{"formula": "PdNi3", "sg": "Fm-3m", "case": "at 12 GPa", "xc": "DFT (PBEsol)", "volume [Å³ per atom]": 11}
{"formula": "cuprite (Cu2O)", "xc": "r2SCAN meta-GGA", "volume [Å³ per atom]": 13, "lab value": "volume 12.96 Å³/atom (diffraction)"}
{"formula": "ordered W0.5Mo0.5Si2", "sg": "Cmme", "xc": "optB88-vdW", "volume [Å³ per atom]": 14}
{"formula": "CO2", "sg": "P42/mnm", "xc": "MACE-MPA-0 (machine-learned potential)", "volume [Å³ per atom]": 9, "lab value": "CO2 (Pa-3): volume 14.82 Å³/atom (150 K, diffraction)"}
{"formula": "Cs2AuBiI6", "sg": "P4/mmm", "xc": "MACE-MPA-0 (machine-learned potential)", "volume [Å³ per atom]": 47}
{"formula": "KScO2", "sg": "R-3m", "case": "-1.5% uniaxial strain along [1-100]", "xc": "PET-MAD-S 1.6 (machine-learned potential)", "volume [Å³ per atom]": 14}
{"formula": "GeSi2O6", "sg": "C2", "xc": "PET-OMAD-S (machine-learned potential)", "volume [Å³ per atom]": 13}
{"formula": "TaW2", "sg": "Fmmm", "case": "-0.75% biaxial strain in the (001) plane", "xc": "SevenNet-0 (machine-learned potential)", "volume [Å³ per atom]": 17}
{"formula": "PbZnSeTe", "sg": "Fmmm", "xc": "revPBE", "volume [Å³ per atom]": 31}
{"formula": "Cd4Mn2S3Se3", "sg": "P3m1", "xc": "DFT (PBEsol)", "volume [Å³ per atom]": 25}
{"formula": "Sn2CO6", "sg": "C2", "xc": "DFT (PBEsol)", "volume [Å³ per atom]": 12}
{"formula": "NbW3Se8", "sg": "Pmm2", "case": "-3% biaxial strain in the (010) plane", "xc": "DFT-LDA", "volume [Å³ per atom]": 19}
{"formula": "BaYNiO4", "sg": "Pnma", "xc": "PBE+U", "volume [Å³ per atom]": 13}
{"formula": "AgCrO2", "sg": "C2/m", "case": "-0.75% biaxial strain in the (010) plane", "xc": "SevenNet-l3i5 (machine-learned potential)", "volume [Å³ per atom]": 13, "lab value": "unstrained AgCrO2 (R-3m): volume 11.90 Å³/atom (diffraction)"}
{"formula": "Sr3Hf2ZrO9", "sg": "P4/mmm", "xc": "r2SCAN meta-GGA", "volume [Å³ per atom]": 14}
{"formula": "WMoTe4", "sg": "P-3m1", "xc": "rev-vdW-DF2", "volume [Å³ per atom]": 25}